Calculated properties

DFT-PBEsol predicts that tungsten (-1.5% [110] uniaxial strain) has an average volume per atom of 15.6 Å^3/atom. When unstrained W (Im-3m) is measured, the volume is 15.85 Å³/atom (298 K, diffraction). PET-OMAD-S (machine-learned potential) gives AgSn₂InTe₄ in #74 (Imma atomic arrangement with 46% mixed pairs) an E_form of -0.23 eV per atom.